DFT results

Formula, Symmetry, Case, Method, Remark, Result, observed
Li4P2O7, "P-1, No. 2", -, r2SCAN, -, formation energy -2.54 eV/atom, -
CeMgAsN, "P4/nmm, No. 129", temperature: 300, "Boltzmann equation in PET-OMat, on a structure that the potential relaxed and DFT didn't", -, share of the lattice thermal conductivity that is tunnelling between modes at 300 K by the Boltzmann equation in a learned potential 2 %; share of the heat-carrying phonons' scattering that is by four-phonon collisions at 300 K by the Boltzmann equation in a learned potential 6 %; free path beyond which half of the heat is carried at 300 K by the Boltzmann equation in a learned potential 25.2 nm, -
SmAgS2, "R-3m, No. 166", -, r2SCAN+rVV10, -, formation energy -1.52 eV/atom, -
Zr2Ga3, "Fdd2, No. 43", -, "r2SCAN, from the Fermi surface", -, mean plasma frequency 3.31 eV, -
SrNbN2, "P4/nmm, No. 129", -, r2SCAN, -, density 5.47 g/cm³; energy above competing phases 153 meV/atom; cohesive energy 5.60 eV/atom; states at Fermi level 0.66 per eV per atom, -
PbF3, "R-3, No. 148", -, PBEsol, -, volume 21.3 Å³/atom, -
BaI4, "P21/c, No. 14", -, r2SCAN+rVV10, -, density 4.92 g/cm³; cohesive energy 2.84 eV/atom, -
YNb3O6, P-62m, -, "r2SCAN, from the elastic constants", -, longitudinal sound speed of a polycrystal 7.16 km/s; shear sound speed of a polycrystal 4.12 km/s; Debye temperature from the elastic constants 573 K, -
ZnSeS2, "Ama2, No. 40", -, HSE06, -, calculated least direct gap 1.88 eV, -
GeF2, "P212121, No. 19", -, rev-vdW-DF2, -, net magnetic moment 0.00 μB/atom, -
Ra2LaI2Br5, "P21/m, No. 11", -, r2SCAN+rVV10, without LO-TO splitting, highest zone-center phonon frequency 156 cm-1, -
KNa(IO3)2, "Pc, No. 7", -, r2SCAN, -, density 4.02 g/cm³; energy above competing phases 26 meV/atom; cohesive energy 3.10 eV/atom, -
Cs2MgH4, "C2/m, No. 12", -, r2SCAN+rVV10, -, formation energy -0.33 eV/atom, -
YP12I3, P-1, -, r2SCAN+rVV10, -, formation energy -0.37 eV/atom, -
PdSeS, "P21/c, No. 14", -, rev-vdW-DF2, -, formation energy -0.27 eV/atom, -
Ho4O5Br2, "P-4m2, No. 115", -, r2SCAN+D4, 4f moments left out, net magnetic moment 0.00 μB/atom, -
tetragonal beta-Bi2O3, -, -, r2SCAN, -, volume 17.4 Å³/atom, volume 16.88 Å³/atom (diffraction)
Y2PtSe2, P-3m1, -, r2SCAN, -, density 6.10 g/cm³; energy above competing phases 356 meV/atom; cohesive energy 5.33 eV/atom, -
monoclinic GeP, -, -, "r2SCAN+rVV10 with independent particles and G0W0's gap, at 1064 nm", -, "birefringence at 1064 nm, if that lies below the direct gap 0.056; refractive index at 1064 nm, if that lies below the direct gap 3.49", -
Na3(N3)2F, "P-3m1, No. 164", -, "PBEsol, on the structure from HSE06, of the electrons alone, at long wavelengths", -, refractive index in PBEsol 1.485; birefringence in PBEsol 0.295, -
Li2PtN2, "P-3m1, No. 164", -, "HSE06, on the structure from r2SCAN+rVV10", -, electronic permittivity in HSE06 8.75, -
HfSeS, P3m1, -, r2SCAN+rVV10, -, static dielectric constant 27.7, "HfSeS (CdI2 type, P-3m1): static permittivity 37 (in the basal plane, 298 K, infrared reflectance)"
CsICl2, "R-3m, No. 166", -, PBE, -, net magnetic moment 0.00 μB/atom, -
YBCl, Cmcm, -, r2SCAN+rVV10, -, ratio of the second-greatest to the greatest of the three principal plasma energies 0.48, -
NaMnBi, "Cmcm, No. 63", -, r2SCAN+rVV10, -, density-of-states mass of the electrons 1.46 mₑ; electron mass in the lightest direction 0.60 mₑ; electron mass in the heaviest direction 1.52 mₑ; electrons' distance to the next band at their edge 0.20 eV; density-of-states mass of the holes 1.73 mₑ; hole mass in the lightest direction 0.24 mₑ, -
NaOsAlH6, "F-43m, No. 216", -, r2SCAN+rVV10, -, volume 7.7 Å³/atom, -
SiPCl, "Pmn21, No. 31", -, r2SCAN+rVV10, -, net magnetic moment 0.00 μB/atom, -
HgV2O6, "C2/m, No. 12", -, the Bethe-Salpeter equation (on r2SCAN's bands), -, binding energy of the lowest singlet exciton by the Bethe-Salpeter equation 0.441 eV; height of the first bright exciton above the lowest singlet 100 meV; total oscillator strength of the first bright exciton 0.27 per nm³; height of the lowest singlet exciton above the lowest triplet 227.8 meV, -
BaBr2, P-6, -, r2SCAN, -, electronic permittivity by r2SCAN 3.51, -
CsCuCdSb4, I-4m2, -, r2SCAN+rVV10, -, volume 33.5 Å³/atom, -
KPbCoO4, "P2/c, No. 13", -, r2SCAN+rVV10, -, volume 14.7 Å³/atom, -
Na2W2O7, "Cmc21, No. 36", -, HSE06, -, calculated least direct gap 3.84 eV, -